Experiment gives LiH (Fm-3m) a = 4.083 Å (298 K, X-ray diffraction) and a density of 0.77 g/cm³ (293 K, approximate). Calculations on LiH (lithium hydride) (Fm-3m) with DFT-PBEsol yield a lattice constant a of 3.975 Å, a density of 0.841 g/cm³, a mean distance to the nearest neighbour of 1.987 Å and a mean distance from H to its 6 nearest neighbours of 1.987 Å.
In the lab, PdO (P42/mmc) at ambient pressure shows a density of 8.3 g/cm³. In the lab, PdO (tetragonal, P42/mmc) at ambient pressure shows a = 3.047, c = 5.343 Å (293 K). Calculations on palladinite (palladous oxide) (pressure: 5 GPa) with DFT-PBEsol yield a lattice constant a of 2.995 Å, a lattice constant c of 5.334 Å, a density of 8.497 g/cm³, a mean distance to the nearest neighbour of 2.005 Å, a shortest distance from O to its first shell of neighbours of 2.005 Å and a longest distance from O to its first shell of neighbours of 2.005 Å.
When BaSe (Fm-3m) is measured, a = 6.6 Å and the density is 5.02 g/cm³ (cubic, 298 K). Calculations on rock-salt barium monoselenide with DFT-PBEsol yield a lattice constant a of 6.565 Å, a density of 5.077 g/cm³, a mean distance to the nearest neighbour of 3.283 Å, a shortest distance from Ba to its first shell of neighbours of 3.283 Å and a longest distance from Ba to its first shell of neighbours of 3.283 Å.
When ScB2 (P6/mmm) is measured, a = 3.148, c = 3.515 Å (295 K, quoted from earlier work) and the density is 3.665 g/cm³ (AlB2 type, calculated from lattice constants, X-ray). Calculations on AlB2-type scandium diboride (P6/mmm) with DFT (r2SCAN) yield a lattice constant a of 3.143 Å, a lattice constant c of 3.524 Å, a density of 3.666 g/cm³ and a mean distance to the nearest neighbour of 2.053 Å.
Calculations on MgY (R-3m) with DFT-PBEsol yield a lattice constant a of 5.317 Å, a lattice constant c of 6.502 Å, a density of 3.543 g/cm³, a mean distance to the nearest neighbour of 3.251 Å and a mean distance from Mg to its 8 nearest neighbours of 3.254 Å.
As measured, TaP (I41md) has a density of 11.1 g/cm³ (given as specific gravity). Calculations on TaP (tantalum monophosphide) (Fdd2) with DFT-PBEsol yield a lattice constant a of 4.684 Å, a lattice constant b of 4.685 Å, a lattice constant c of 11.27 Å, a density of 11.38 g/cm³, a mean distance to the nearest neighbour of 2.510 Å and a mean distance from P to its 6 nearest neighbours of 2.517 Å.
With DFT (r2SCAN), we obtain for HgSrO2 (R-3m) (biaxial ε_∥ = -1.5%, (0001) plane) a lattice constant a of 3.783 Å, a lattice constant c of 19.33 Å, a density of 6.661 g/cm³, a mean distance to the nearest neighbour of 2.114 Å, a shortest distance from Sr to its first shell of neighbours of 2.511 Å and a longest distance from Sr to its first shell of neighbours of 2.511 Å.
Calculations on MoTa (Pm-3m) with DFT-PBEsol yield a lattice constant a of 3.196 Å, a density of 14.09 g/cm³ and a mean distance to the nearest neighbour of 2.768 Å.
Calculations on ZnBeS2 (P-4m2) (-1.2% [001] uniaxial strain) with DFT-PBEsol yield a lattice constant a of 3.600 Å, a lattice constant c of 5.089 Å, a density of 3.487 g/cm³, a mean distance to the nearest neighbour of 2.166 Å, a shortest distance from Zn to its first shell of neighbours of 2.290 Å and a longest distance from Zn to its first shell of neighbours of 2.290 Å.
In the lab, CaMgC2O6 (dolomite, R-3) at ambient pressure shows a = 4.807, c = 16.002 Å (297 K) and a density of 2.85 g/cm³ (specific gravity). Calculations on dolomite CaMgC2O6 (R-3) (at 8 GPa) with DFT-PBEsol yield a lattice constant a of 4.754 Å, a lattice constant c of 15.13 Å, a density of 3.103 g/cm³, a mean distance to the nearest neighbour of 1.462 Å, a shortest distance from Ca to its first shell of neighbours of 2.304 Å and a longest distance from Ca to its first shell of neighbours of 2.304 Å.
When KAs4O6Cl (P6/mmm) is measured, a = 5.252, c = 8.88 Å (X-ray diffraction). Calculations on lucabindiite (KAs4O6Cl) with DFT (r2SCAN) yield a lattice constant a of 5.257 Å, a lattice constant c of 8.925 Å, a density of 3.655 g/cm³ and a mean distance to the nearest neighbour of 2.060 Å.
With DFT-PBEsol, we obtain for Ti4CN3 (Pm-3m) a lattice constant a of 4.225 Å, a density of 5.406 g/cm³ and a mean distance to the nearest neighbour of 2.112 Å.